Calculated properties

TiSiO4 (titanium orthosilicate) (F-43m) was studied in MACE-MPA-0+D3(BJ) (machine-learned potential), where its isotropic shear modulus μ (Hill approximation) equals 25.99 GPa, its Young's modulus (Voigt–Reuss–Hill average) equals 72.10 GPa, its C11 equals 127.8 GPa, its C12 equals 95.69 GPa, its C44 equals 35.92 GPa and its VRH Poisson's ratio equals 0.387.
Within MACE-MPA-0 (machine-learned potential), GeSi3 (Pmn2_1) ((001) biaxial strain, ε = +0.75%) (remark: without LO-TO splitting) is found to have a highest Γ-point phonon frequency of 397 1/cm. In the lab, Si0.75Ge0.25 (diamond-type random alloy, Fd-3m) shows a highest zone-centre phonon of 502 cm⁻¹ (film, 300 K, Raman scattering).
Within HSE06@PBE, 8H-zinc sulfide (P6_3mc) ((0001) biaxial strain, ε = +1.2%) is found to have a theoretical lowest direct band-gap energy E_dir of 3.189 eV. When unstrained ZnS (8H, P63mc) is measured, the band gap is 3.83 eV.
Within PBEsol, cubic perovskite PbSnO3 (Pm-3m) (at 4 GPa) is found to have a volume per atom of 13.3 Å3/atom. In experiments on PbSnO3 (Fd-3m) at ambient pressure, the volume is 15.39 Å³/atom (diffraction).
RbZn2BO3Cl2 (R32) was studied in SevenNet-0 (machine-learned potential), where its lowest zone-center optical phonon frequency (negative if imaginary) equals 24.18 1/cm.
Within PBE, Li2Co12P7 (P-6) is found to have a magnetic moment of 0.00 μB/atom.
In2AlGaO6 (R3) ((0001) biaxial strain, ε = -2%) was studied in PBE+D3 (remark: doubtful), where its harmonic mean of the directional hole effective masses equals 1.492 m0.
Within RPBE, TiNbAl6 (C2/m) (remark: doubtful: it includes the strain energy of another functional's geometry) is found to have a formation energy per atom of -0.40 eV per atom.
HfZrS4 (Cmmm) was studied in HSE06@PBE, where its theoretical bandgap equals 1.23 eV.
Hf3V2S2Se8 (P3m1) was studied in vdW-DF-cx, where its theoretical bandgap equals 0.00 eV.
Within MACE-MPA-0 (machine-learned potential), a sheet of PdTe2 (+2% biaxial strain in its plane) is found to have a lowest zone-center optical phonon frequency (negative if imaginary) of 45.52 1/cm.
TaNb2N3 (P3m1) was studied in PBEsol, where its volume per atom equals 12.8 Å3/atom.
PbFCl-type SrFCl was studied in r²SCAN+D3(BJ) (remark: without LO-TO splitting), where its highest Γ-point phonon frequency equals 319 1/cm.
Within GFN1-xTB (tight binding), Bi2Se (P-3m1) ((0001) in-plane biaxial strain of +1%, no out-of-plane cell relaxation) (remark: doubtful: it relaxed to a cell whose proportions differ from the given one's by over 8%) is found to have an elastic strain energy of 3.258 meV/atom and an average in-plane stress (tensile positive) of 1.748 GPa.
trigonal Te (P3121) (+2% biaxial strain in the (0001) plane) was studied in PBE, where its relative change in the (0001) interplanar spacing equals -1.203 %.
Within PBEsol, Ba3B2N4 (barium nitridoborate) (P2_12_12_1) ((001) biaxial strain, ε = +2.4%) is found to have a theoretical lowest direct band-gap energy E_dir of 2.704 eV.
Within r²SCANh, Ba2TiSnO6 (Fm-3m) ((001) biaxial strain, ε = -2.4%) is found to have a theoretical lowest direct band-gap energy E_dir of 4.536 eV.
BeZnO2 (P3m1) was studied in optB88-vdW, where its formation energy per atom equals -2.18 eV per atom.
YScSi2O7 (C2) ((001) biaxial strain, ε = -0.75%) was studied in PBE, where its d_max from Sc to its first coordination shell equals 2.166 Å and its relative change in the (001) interplanar spacing equals 0.782 %.
Within optB86b-vdW, MnFeRh2 (P4/mmm) is found to have a magnetic moment of 0.00 μB/atom.
HfSnO4 (Cmmm) (strained +1.5% in shear between [010] and [001]) was studied in GW (G₀W₀@LDA), where its theoretical lowest direct band-gap energy E_dir equals 4.247 eV.
HgZn4S5 (I-4m2) was studied in B3LYP, where its theoretical bandgap equals 2.53 eV.
Within r2SCAN, Sc3GaAlN5 (I4mm) ((001) biaxial strain, ε = -1.5%) is found to have a relative change in the (001) interplanar spacing of 1.113 %.
Within PET-MAD-S 1.6 (machine-learned potential), HfZrNbN3 (P3m1) is found to have a bulk modulus of 222 GPa.
LiAlAs2O7 (C2) was studied in PBE0@PBE, where its theoretical lowest direct band-gap energy E_dir equals 5.814 eV.
A free-standing 2D crystal of In2SeS was studied in PBEsol, where its lowest zone-center optical phonon frequency (negative if imaginary) equals 36.87 1/cm.
Be2ScN2Cl (P-6m2) was studied in r2SCAN, where its average electron effective mass equals 1.21 m0.
RbFeF3 (Pm-3m) was studied in r2SCAN (remark: not the ground state), where its magnetic moment equals 0.00 μB/atom. In experiments on RbFeF3 (phase not stated), the saturation moment per atom is 0.103 μB (1.46 K, weak spontaneous moment).
Within HSE06@PBE, BaSrF2Cl2 (Imma) (+1.5% uniaxial strain along [001]) is found to have a theoretical lowest direct band-gap energy E_dir of 7.083 eV.
Sn2GeSi (R3m) was studied in r2SCAN, where its theoretical bandgap equals 0.25 eV.
Within SevenNet-0 (machine-learned potential), Na2IrO3 (sodium iridate) (C2/m) ((001) biaxial strain, ε = -4.5%) is found to have an elastic strain energy of 26.26 meV/atom and an average in-plane stress (tensile positive) of -7.962 GPa.
Within PBEsol, YAlO3 (yttrium orthoaluminate) (R3) is found to have an average electron effective mass of 0.58 m0.